Simulation summary

VS (P-6m2) was studied in SCAN, where its volume per atom equals 13.0 Å3/atom. Experiment gives VS (P63/mmc) a volume of 14.21 Å³/atom (diffraction).

Within LDA, GaLa3Mg2 (Cmmm) is found to have a density of states within about 0.2 eV of the Fermi energy of 1.082 states/eV per atom.

Within Stillinger-Weber (force field), Cd3ZnSe4 (P-4m2) is found to have a volume per atom of 26.4 Å3/atom.

Within r2SCAN, TiBiTe2 (P-6m2) is found to have a density of states within about 0.2 eV of the Fermi energy of 0.409 states/eV per atom, a ⟨vF⟩ of 5.418 10⁵ m/s, a spin polarisation near the Fermi level of 34.36 % and a largest on-site spin moment of 0.703 μ_B.

AuSc2O2 (I4/mmm) was studied in HSE06 (remark: doubtful: it includes the strain energy of another functional's geometry), where its E_f equals -2.65 eV/atom.

Ga2Al2P2AsSb (Pmm2) was studied in r2SCAN, where its E_f equals -0.47 eV/atom.

Within MACE-MPA-0 (machine-learned potential), BaSrCa2As2O (I4mm) is found to have an E_f of -1.77 eV/atom.

Within r2SCAN, In2GaN3 (P3m1) is found to have an E_f of -0.20 eV/atom.

Within PBEsol, RhMo2C (P6_3/mmc) (remark: without LO-TO splitting) is found to have a highest Γ-point phonon frequency of 675 1/cm.

MgCd4Se5 (R3m) (-2.4% biaxial strain in the (0001) plane) was studied in PBEsol (remark: without LO-TO splitting), where its highest Γ-point phonon frequency equals 305 1/cm.

NaZnAs (P63/mmc) was studied in WC, where its volume per atom equals 21.6 Å3/atom.

Within SCAN, CuTaTi (P4/nmm) is found to have a theoretical energy band gap of 0.00 eV.